We ran rMS-RPBEl on monoclinic Pb3Ge5Se2Te6 [Cm] (uniaxially strained by +1% along [100], zero transverse strain) and found that its calculated minimum vertical band gap is 0.513 eV. When PdNi5 [P-62m] is calculated with SevenNet-0 (machine-learned potential) (remark: without LO-TO splitting), the highest-frequency Γ mode without LO–TO splitting is 279 cm^-1. When tetragonal Rb2TiWN4 [I-4] is calculated with MS-PBEl, the E_f is -0.71 eV per atom. We ran SCAN on orthorhombic ordered KLi2Sb0.5As0.5 [Pmm2] ((001)-plane biaxial strain: +2.25%) and found that its atomic volume is 26.1 Å3/atom. When rutile vanadium dioxide [P4_2/mnm] is calculated with GGA-PBEsol, the atomic volume is 9.6 Å3/atom. Measurements on it find a volume of 9.77 Å³/atom (diffraction). When monoclinic CdZnSnO4 [P2/m] is calculated with mBJ, the median optical transition energy is 10.37 eV. We ran r2SCAN+D3(BJ) on Al3Se2S [P3m1] (at 3 GPa) and found that its compression modulus is 55 GPa. We ran WC on Na2LiPSe4 [I-4] and found that its reciprocal of the direction-averaged inverse hole effective mass is 0.870 mₑ. We ran GW (G0W0@PBEsol) on hexagonal tungsten diselenide [P-6m2] (P = 4 GPa) and found that its calculated minimum vertical band gap is 2.278 eV. Experiment gives WSe2 (P63/mmc) a smallest direct gap of 1.69 eV (as the energy of the A exciton, extrapolated to 0 K, by reflectance contrast spectroscopy, on a flake 20 nm thick). When tetragonal Pt5InGe [P4/mmm] is calculated with r²SCAN, the calculated band gap E_g is 0.00 eV. When orthorhombic Mg5Ag6In [Immm] is calculated with PET-MAD-S 1.6 (machine-learned potential), the compression modulus is 67 GPa. We ran GGA-PBEsol on triclinic ZrTa3Pt2Ge4 [P-1] and found that its E_f is -0.48 eV per atom. We ran MACE-MPA-0+D3(BJ) (machine-learned potential) on tetragonal Bi2OS2 [P4/nmm] and found that its atomic volume is 21.5 Å3/atom. We ran r²SCAN on zinc metasilicate ilmenite and found that its calculated minimum vertical band gap is 4.904 eV. When cubic ordered Sn0.5Si2.5N4 [F-43m] is calculated with PET-OMAD-S (machine-learned potential), the atomic volume is 9.1 Å3/atom. When Ga2AsBi [I-42d] (at 3 GPa) is calculated with r²SCAN, the lattice parameter a is 5.921 angstrom, the lattice parameter c is 11.73 angstrom, the ρ is 6.841 g cm⁻³, the average nearest-neighbor distance ⟨d_NN⟩ is 2.501 angstrom, the smallest first-neighbour distance of gallium is 2.440 angstrom and the first-shell Ga bond distance (max.) is 2.682 angstrom. When triclinic ordered In0.5Ga0.5Te0.5S2.5 [P1] is calculated with r²SCAN, the m_e* is 0.86 mₑ. We ran GGA-PBEsol on Pd7Ni [Fm-3m] (spins alternating (001) planes) (remark: doubtful) and found that its net spin moment is 0.00 Bohr magnetons per atom. When triclinic C6H10Cl4N4Ni [P-1] is calculated with rVV10, the atomic volume is 12.0 Å3/atom. We ran WC on rhombohedral ordered Si0.5Ge0.5 [R3m] and found that its calculated band gap E_g is 0.45 eV. In the lab, Si0.5Ge0.5 (alloy, amorphous) shows an optical gap of 1.45 eV (film, hydrogenated a-Si,Ge:H, about 50 at.% Ge, glow discharge, Tauc plot). When monoclinic NbOBrI2 [C2/m] is calculated with rev-vdW-DF2, the E_f is -1.49 eV per atom. When orthorhombic C4H11NO2Te [Pmn2_1] is calculated with HSE06+D3, the ρ is 2.151 g cm⁻³, the average nearest-neighbor distance ⟨d_NN⟩ is 1.216 angstrom, the lattice parameter a is 7.975 angstrom, the b is 6.941 angstrom, the lattice parameter c is 6.492 angstrom and the mean bond length between the Te site and its 4 nearest neighbours is 1.938 angstrom. When tetragonal Ac2HfN2S2 [I4/mmm] is calculated with GGA-PBEsol, the atomic volume is 19.6 Å3/atom. When monoclinic Fe5Co2Ni5 [C2/m] is calculated with r²SCAN, the atomic volume is 11.2 Å3/atom.